DFT results

- C6Al2Cl10N2S4 in P-1: r²SCAN+D3(BJ) cell parameter a 6.998 Å, b-axis length 7.171 Å, unit cell dimension c 11.40 Å, crystal density 2.017 g cm⁻³, average nearest-neighbor distance 1.762 Å [experimental value: a = 7.202, b = 7.229, c = 11.284 Å (293 K, X-ray diffraction, on the paper's own axes)]
- O8 V2 W1 in Cmm2, +0.5% biaxial strain in the (001) plane: DFT (r2SCAN) cell parameter a 3.711 Å, b-axis length 19.37 Å, unit cell dimension c 3.950 Å, crystal density 4.840 g cm⁻³, average nearest-neighbor distance 1.747 Å, shortest center-to-vertex distance in the V coordination polyhedron 1.604 Å
- C40 tantalum disilicide, -1.5% biaxial strain in the (0001) plane: DFT (r2SCAN) cell parameter a 4.711 Å, unit cell dimension c 6.591 Å, crystal density 9.324 g cm⁻³, average nearest-neighbor distance 2.568 Å, shortest center-to-vertex distance in the Ta coordination polyhedron 2.601 Å, maximum distance from Ta to its first-shell neighbors 2.784 Å [experimental value: unstrained TaSi2 (CrSi2 type, hexagonal, P6222): a = 4.782, c = 6.569 Å; unstrained TaSi2 (P6222): density 9.14 g/cm³ (given as specific gravity)]
- Ag8 In1 Sn2 in C2/m: DFT (PBEsol) (remark: doubtful) cell parameter a 15.34 Å
- C2 Cr1 N2 Ni5 in Cm, at 6 GPa: DFT (r2SCAN) cell parameter a 9.479 Å, b-axis length 2.694 Å, unit cell dimension c 6.682 Å, crystal density 7.760 g cm⁻³, average nearest-neighbor distance 1.926 Å, shortest center-to-vertex distance in the N coordination polyhedron 1.892 Å
- Cu2 Ge1 Mg1 Se4 in I-42m: DFT (r2SCAN) cell parameter a 5.718 Å, unit cell dimension c 11.07 Å, crystal density 4.956 g cm⁻³, average nearest-neighbor distance 2.428 Å
- Ge3Si6C5 in R3m, at 2 GPa: r²SCAN+rVV10 cell parameter a 2.915 Å, unit cell dimension c 72.07 Å, crystal density 4.194 g cm⁻³, average nearest-neighbor distance 1.978 Å, shortest center-to-vertex distance in the C coordination polyhedron 1.514 Å, maximum distance from C to its first-shell neighbors 1.935 Å
- Rh1 V7 in I4/mmm, -1% biaxial strain in the (001) plane: DFT (r2SCAN) cell parameter a 4.167 Å, unit cell dimension c 12.04 Å, crystal density 7.297 g cm⁻³, average nearest-neighbor distance 2.540 Å, shortest center-to-vertex distance in the V coordination polyhedron 2.526 Å, maximum distance from V to its first-shell neighbors 3.068 Å
- TiNi4Cu in F-43m, at 10 GPa: DFT (r2SCAN) cell parameter a 6.434 Å, crystal density 8.635 g cm⁻³, average nearest-neighbor distance 2.399 Å, average nearest-neighbor distance at the 16-coordinate Cu site 2.696 Å
- α-vanadium pentoxide: DFT (r2SCAN) cell parameter a 3.549 Å, b-axis length 11.59 Å, unit cell dimension c 4.273 Å, crystal density 3.437 g cm⁻³, average nearest-neighbor distance 1.697 Å, shortest center-to-vertex distance in the V coordination polyhedron 1.590 Å [experimental value: a = 3.564, b = 11.512, c = 4.368 Å (292 K, diffraction, on the paper's own axes), density 3.371 g/cm³ (orthorhombic, 293 K, calculated from X-ray cell)]
- As1 B1 Mn1 O1 in Pmc2_1, at 12 GPa: DFT (PBEsol) cell parameter a 2.729 Å, b-axis length 8.001 Å, unit cell dimension c 4.197 Å, crystal density 5.678 g cm⁻³, average nearest-neighbor distance 1.814 Å, shortest center-to-vertex distance in the B coordination polyhedron 1.370 Å
- anatase (titanium dioxide), -3% biaxial strain in the (001) plane: DFT (PBEsol) cell parameter a 3.660 Å, unit cell dimension c 10.05 Å, crystal density 3.940 g cm⁻³, average nearest-neighbor distance 1.895 Å, shortest center-to-vertex distance in the Ti coordination polyhedron 1.895 Å, maximum distance from Ti to its first-shell neighbors 2.023 Å [experimental value: unstrained TiO2 (anatase, I41/amd): a = 3.785, c = 9.513 Å (powder, diffraction database), density 3.9 g/cm³ (specific gravity)]
- La2 Pd1 Pt1 Y3 in P-1, +0.75% biaxial strain in the (001) plane: DFT (r2SCAN) cell parameter a 6.700 Å, b-axis length 7.596 Å, unit cell dimension c 8.718 Å, crystal density 6.982 g cm⁻³, average nearest-neighbor distance 2.932 Å, shortest center-to-vertex distance in the Y coordination polyhedron 2.855 Å
- Ga2 In3 P2 Sb3 in C2: DFT (r2SCAN) cell parameter a 13.65 Å, b-axis length 6.132 Å, unit cell dimension c 9.607 Å, crystal density 5.296 g cm⁻³, average nearest-neighbor distance 2.516 Å, interaxial angle β in the conventional cell 134.7 °
- La2 O9 Si1 Ti2 in C2/m: DFT (r2SCAN) cell parameter a 17.04 Å, b-axis length 5.754 Å, unit cell dimension c 7.643 Å, crystal density 5.186 g cm⁻³, average nearest-neighbor distance 1.864 Å, interaxial angle β in the conventional cell 111.1 ° [experimental value: a = 17.029, b = 5.742, c = 7.631 Å (diffraction structure determination, on the paper's own axes)]
- Ca2 Co1 Ru1 Sn4 in Amm2, +1% biaxial strain in the (001) plane: DFT (r2SCAN) cell parameter a 7.498 Å, b-axis length 4.312 Å, unit cell dimension c 10.88 Å, crystal density 6.754 g cm⁻³, average nearest-neighbor distance 2.761 Å, shortest center-to-vertex distance in the Ru coordination polyhedron 2.737 Å